First-principles data

VNbCN (C2/m), at 3 GPa
functional: PBEsol
density of states within about 0.2 eV of the Fermi level: 0.393 states/eV per atom

S (P3$_2$21), (11-20)-plane biaxial strain: +4.5%, cell clamped out of plane
functional: GW (G₀W₀@r²SCAN)
computed smallest direct gap: 3.855 eV

HfZr$_2$S$_3$Se$_3$ (Cm)
functional: rev-vdW-DF2
computed band gap: 0.48 eV

UAu$_2$ intermetallic (Cmmm)
functional: r2SCAN
net magnetic moment: 0.00 μB per atom

osmium oxide OsO$_4$ (C2/c), at 1.5 GPa
functional: MACE-MPA-0+D3(BJ) (machine-learned potential)
volume: 15.2 Å³ per atom
measured: OsO4 (C2) at ambient pressure: volume = 16.43 Å³/atom (diffraction)

Mn$_4$C$_2$PSe (P-6m2)
functional: PBEsol
lowest optical phonon at the zone centre (negative if imaginary): 92.51 cm⁻¹

TiAg intermetallic (I4$_1$/amd)
functional: PBEsol+SOC
density of states within about 0.2 eV of the Fermi level: 1.097 states/eV per atom
largest spin moment on one atom: 1.012 μB
largest orbital moment on one atom, in size: 0.007 μB
energy relative to the P4/mmm structure: 52.75 meV/atom

scandium tin phosphide Sc$_3$SnP$_2$ (P6$_3$/mmc)
functional: SevenNet-l3i5 (machine-learned potential)
remark: without LO-TO splitting
highest zone-center phonon frequency: 311 cm⁻¹

Mg2CdHgTe4 (I-4), +3% biaxial strain in the (001) plane, other dimensions held
functional: GLLB-SC
mean electron effective mass: 0.15 electron masses

cesium indium selenide CsInSe (P4/nmm)
functional: M08-HX
computed band gap: 2.83 eV

LaPt4Si (Cmmm)
functional: PBEsol
density: 14.85 g/cm³
mean distance to the nearest neighbour: 2.640 Å
lattice constant a: 5.642 Å
lattice constant b: 8.719 Å
lattice constant c: 4.308 Å
mean distance from the Pt site to its first shell of neighbours: 2.802 Å

Pb5CdSeTe5 (P3m1), -1.6% biaxial strain in the (0001) plane
functional: GFN1-xTB (tight binding)
volume: 29.1 Å³ per atom

Fe5Ir (Amm2), +0.75% shear strain between [100] and [001]
functional: optB86b-vdW
remark: doubtful
largest spin moment on one atom: 0.000 μB

potassium silver platinum fluoride KAgPtF$_6$ (P312), +2% (0001) biaxial strain
functional: OFR2
computed smallest direct gap: 2.247 eV

V2Ru (I4/mmm)
functional: RPA@PBEsol
remark: doubtful: it includes the strain energy of another functional's geometry
formation energy: -0.34 eV per atom

TaCoIrAl5 (P1)
functional: MACE-MPA-0 (machine-learned potential)
remark: doubtful: it relaxed to a cell whose proportions differ from the given one's by over 8%
transverse speed of sound in a polycrystal: 2.418 km/s
elastic Debye temperature: 332.5 K

MnPtCo$_3$Ni$_3$ intermetallic (Amm2), +1.5% (010) biaxial strain
functional: BEEF-vdW
density of states within about 0.2 eV of the Fermi level: 1.021 states/eV per atom
spin polarisation near the Fermi level: -42.94 %
largest spin moment on one atom: 3.218 μB

InPF6 (R-3)
functional: HSE06
density: 3.459 g/cm³
mean distance to the nearest neighbour: 1.796 Å
lattice constant a: 7.524 Å
lattice constant c: 7.630 Å
mean distance from the P site to its 6 nearest neighbours: 1.615 Å

C$_{12}$H$_{12}$Cl$_4$N$_2$Ni (P-1)
functional: PBEsol
remark: doubtful
hole mass (harmonic mean over directions): 4.262 m_e

magnesium zirconium lead oxide Mg$_2$ZrPbO$_6$ (R3), constrained to the Mg$_2$ZrSnO$_6$ lattice
functional: LDA
computed band gap: 2.39 eV

magnesium zinc tungsten oxide MgZnW$_2$O$_8$ (P2)
functional: GW (G₀W₀@PBE)
computed band gap: 4.70 eV

HfZr$_7$C$_4$O (R3m)
functional: PBEsol
elastic constant C33: 269.2 GPa
elastic constant C44: 67.82 GPa
Poisson's ratio (Hill average): 0.263
longitudinal speed of sound in a polycrystal: 6.182 km/s
transverse speed of sound in a polycrystal: 3.506 km/s
elastic Debye temperature: 468.2 K

3R-YCuO$_2$, +2.4% (10-10) biaxial strain
functional: HSE06
computed band gap: 3.87 eV
measured: unstrained YCuO2 (phase not stated): optical gap = 3.5 eV

Sn2MnSe3S3 (Cm)
functional: LDA
largest spin moment on one atom: 3.113 μB